GaAl$_{2}$N$_{3}$ (Immm) was studied in DFT (LDA), where its electron band mass equals 0.38 m₀.

Within DFT-PBEsol, NiGa$_{2}$O$_{4}$ (nickel gallium oxide) (I4/mmm) is found to have a density of states within about 0.2 eV of the Fermi energy of 0.324 states/eV per atom, a spin polarization near the Fermi level of 3.05 % and a largest on-site spin moment of 0.266 Bohr magnetons.

Cs$_{3}$Cl$_{2}$Br (Immm) was studied in DFT-PBE, where its electron band mass equals 0.41 m₀.

KBaF3 (Pm-3m) was studied in DFT-PBEsol (remark: without LO-TO splitting), where its highest optical phonon frequency at Γ equals 472 cm⁻¹.

YN (P-6m2) was studied in DFT-PBE, where its mass per unit volume equals 5.744 g cm⁻³, its mean nearest-neighbor separation equals 2.466 Å, its cell parameter a equals 3.355 Å, its c-axis length equals 3.053 Å and its shortest Y nearest-neighbor distance equals 2.466 Å. Measurements on YN (Fm-3m) find a density of 5.9 g/cm³.

Within DFT (r2SCAN), Ag$_{2}$AlInTe$_{4}$ (I-4) (-1.6% biaxial strain parallel to (001)) is found to have a mean atomic volume of 32.0 Å³ per atom.

Within DFT-PBEsol, L10 NiFe (remark: doubtful: it includes the strain energy of another functional's geometry) is found to have a ΔH$_{f}$ of -0.04 eV/atom.

Within DFT-PBE, TiTa$_{2}$Co$_{9}$ (P4/mmm) (under 10 GPa pressure) is found to have a calculated energy band gap of 0.00 eV.

Within r2SCAN+D3(BJ), Ga$_{3}$AlSb$_{4}$ (R3m) (uniaxial ε_[0001] = +2%, ε$_{⊥}$ = 0) is found to have a total energy per atom referenced to zero strain of 3.772 meV per atom and a σ$_{uniaxial}$ (tensile > 0) of 2.201 GPa.

α-Si3N4 (P31c) (+2.4% uniaxial strain along [0001]) was studied in DFT-PBE, where its electron band mass equals 0.42 m₀. As measured, Si3N4 (amorphous) has an electron mass of 0.5 m_e (film, approximate value).

SrBi$_{2}$SnO$_{6}$ (R32) was studied in DFT-PBE, where its calculated direct gap E$_{g}$,dir equals 0.685 eV.

Ga$_{6}$AsSb$_{5}$ (Cm) (+2.25% shear, axes [001] and [010]) was studied in DFT (r2SCAN) (remark: doubtful: the gap is so narrow that the bands may be crossed or inverted), where its calculated energy band gap equals 0.08 eV.

Within DFT-PBEsol, SnSi$_{5}$C$_{6}$ (P3m1) is found to have a static dielectric constant κ of 11.1.

Co$_{2}$NiCu (R3m) was studied in MACE-MPA-0 (machine-learned potential), where its bulk modulus B$_{0}$ equals 179 GPa.

Within PET-OMAD-S (machine-learned potential), SnGe$_{4}$SSe$_{4}$ (C2/m) (+1.5% (001) biaxial strain, out-of-plane dimension fixed) is found to have a total energy per atom referenced to zero strain of 4.334 meV per atom and an average in-plane stress (tensile positive) of 2.037 GPa.

Within MEAM (force field), MnFe2Ni9 (P4/mmm) is found to have a mean atomic volume of 11.3 Å³ per atom.

baddeleyite (zirconium(IV) oxide) was studied in DFT-PBE, where its ΔH$_{f}$ equals -3.43 eV/atom. In the lab, ZrO2 (P21/c) shows a formation enthalpy of -1080 kJ/mol, or -3.73 eV/atom (monoclinic, 298 K).

AlCu (R-3m) (-0.5% biaxial strain in the (10-10) plane) was studied in DFT-PBE, where its mean atomic volume equals 14.0 Å³ per atom. Experimentally, unstrained AlCu (C2/m) has a volume of 14.03 Å³/atom (diffraction).

Within DFT-PBE, Co$_{3}$Ni$_{2}$Si$_{10}$ (Immm) (+2.4% shear, axes [001] and [100]) is found to have a mean nearest-neighbor separation of 2.315 Å, a minimum first-shell coordination distance d$_{min}$ of Co of 2.308 Å and a longest Co–neighbour distance in the first coordination sphere of 2.323 Å.

Within DFT (LDA), SnSi3C4 (P-43m) (+0.8% uniaxial strain along [111]) is found to have a lowest Γ-point phonon frequency excluding acoustic modes (imaginary reported as negative) of 221.5 cm⁻¹, an average high-frequency dielectric constant of 7.859 and a long-wavelength index of refraction (isotropic average) of 2.803.

IrPtAl2 (P4/mmm) (on the lattice of CoPtAl2) was studied in DFT-PBEsol, where its density of states within about 0.2 eV of the Fermi energy equals 0.491 states/eV per atom, its average Fermi velocity equals 4.295 10⁵ m/s, its direction-averaged Drude plasma frequency equals 5.942 eV, its ω$_{p}$ (basal plane) equals 6.162 eV, its ħω_p,c equals 5.475 eV and its (ρλ)_avg over directions equals 10.02 10⁻¹⁶ Ω m².

Within DFT (r2SCAN), a two-dimensional crystal of SnSe$_{2}$ (stannic selenide) (strained +2.4% along both in-plane axes) is found to have an ionization energy of 6.57 eV.

Ta3NbS10 (Pmm2) was studied in SevenNet-0 (machine-learned potential), where its mean atomic volume equals 22.7 Å³ per atom.

Within DFT-PBE, Na4CTe6O (P-62m) is found to have a ΔH$_{f}$ of -0.20 eV/atom.

Within DFT-PBE, Fe$_{3}$NiB$_{4}$ (Pm) (+1.6% biaxial strain parallel to (010)) is found to have a longest Fe–neighbour distance in the first coordination sphere of 2.209 Å and an ε$_{⊥}$ (normal to the (010) plane) of -1.433 %.

Within DFT-PBE, YGa$_{3}$InN$_{5}$ (Imm2) is found to have a hole effective mass (harmonic mean over directions) of 0.542 m₀.

Cu2TlSe2 (I4/mmm) (-1.2% biaxial strain in the (100) plane) was studied in DFT-PBEsol, where its mean atomic volume equals 19.9 Å³ per atom.

BaSb$_{2}$ (P6/mmm) was studied in DFT (r2SCAN), where its mean atomic volume equals 36.6 Å³ per atom. Measurements on BaSb2 (P21/m) find a volume of 34.73 Å³/atom (293 K, diffraction).

Pt2CdZn (P4/mmm) was studied in PET-OMat-S (machine-learned potential), where its ΔH$_{f}$ equals -0.45 eV/atom.

Within PET-OMat-S (machine-learned potential), TaNbC$_{2}$ (P-6m2) (+1.6% (0001) biaxial strain, out-of-plane dimension fixed) (remark: without LO-TO splitting) is found to have a highest optical phonon frequency at Γ of 641 cm⁻¹.

LaEuP$_{2}$O$_{8}$ (I-4m2) (-2% biaxial strain parallel to (110)) was studied in PET-OMat-S (machine-learned potential), where its mean atomic volume equals 13.6 Å³ per atom.

Within vdW-DF-C09, Au$_{2}$Ag$_{3}$In$_{5}$Sn$_{2}$ (Cm) is found to have a density of states within about 0.4 eV of the Fermi energy of 0.360 states/eV per atom.